Calculations on Ti2VMoS8 [Pmm2] with r2SCAN+rVV10 yield a volume of 18.5 Å³/atom. Calculations on Al1 In2 P3 [Imm2] with r²SCAN yield a volume of 23.8 Å³/atom. With SCAN+rVV10, we obtain for Cu1 Sb3 Ta2 [P-4m2] a volume of 19.1 Å³/atom. Calculations on F6 I1 Na1 [R-3m] with r²SCAN yield a volume of 16.8 Å³/atom. With r²SCAN, we obtain for TaTiNbMo3 [P2/m] a volume of 16.5 Å³/atom. Calculations on In1 Np2 Pd2 [P4/mbm] with PBEsol (remark: not the ground state) yield a volume of 21.2 Å³/atom. Calculations on Cu1 F6 Sb1 [R-3] with r2SCAN+D3(BJ) yield a volume of 13.6 Å³/atom. As measured, C4H4FN3O (P21/c) at ambient pressure has a volume of 9.46 Å³/atom (150 K, diffraction). Calculations on C4H4FN3O [P2_1/c] (at 6 GPa) with r2SCAN+D3(BJ) yield a volume of 7.5 Å³/atom.